Formula  Symmetry  Functional  Volume [Å³ per atom]  experiment
normal spinel ZnV<sub>2</sub>O<sub>4</sub>  -  r²SCAN  10.4  volume 10.62 Å³/atom (diffraction)
lead fluoride  Pnma, no. 62  r²SCAN  20.4  PbF2 (Fm-3m): volume 18.02 Å³/atom (diffraction)